DFT results

Q: What does DFT-HSE06 give for In₄AlN₃Sb₂ (space group No. 44)?
A: The atomic volume is 20.9 Å³/atom.

Task: estimate the PET-OMat-S (machine-learned potential) result for LiVC2O6 (space group R-3).
Answer: atomic volume 9.7 Å³/atom

Task: estimate the DFT-r2SCAN result for PmPo (space group No. 225).
Answer: mean density of states in a window of roughly ±0.2 eV centred on E_F 0.617 states/eV per atom and average band velocity magnitude at E_F 7.756 10⁵ m/s

Q: What does r²SCAN+D3(BJ)-ATM give for orthopyroxene magnesium metagermanate (-1.5% (001) biaxial strain)?
A: The theoretical energy band gap is 3.96 eV.
Experimentally, unstrained MgGeO3 (Pbca) has an optical gap of 5.68 eV (polycrystal, 295 K, diffuse reflectance).

Q: What does DFT-PBEsol give for CaCu5-type lanthanum pentanickel?
A: The unit-cell edge length a is 4.914 Å, the length of lattice vector c is 3.918 Å, the theoretical density is 8.761 g/cm^3, the mean NN distance is 2.489 Å, the shortest Ni–X distance (X in the first shell) is 2.419 Å and the maximum distance from Ni to its first-shell neighbors is 2.457 Å.
Experiment gives LaNi5 (P6/mmm) a = 5.016 Å (295 K, neutron powder diffraction) and a density of 8.27 g/cm³ (CaCu5 type, calculated from unit cell).

Q: What does PET-OMAD-S (machine-learned potential) give for Sc3Ga2Al2N7 (space group R3m)?
A: The bulk modulus B_0 is 219 GPa.

Task: estimate the DFT-PBEsol result for SrLa₃Mg₄ (space group No. 65).
Answer: mean density of states in a window of roughly ±0.4 eV centred on E_F 1.018 states/eV per atom and relative energy vs. P4/mmm ordering -8.250 meV per atom

Task: estimate the TASK result for PbSiCl₆ (space group No. 225) (remark: doubtful).
Answer: harmonic mean of the directional hole effective masses 1.958 m_0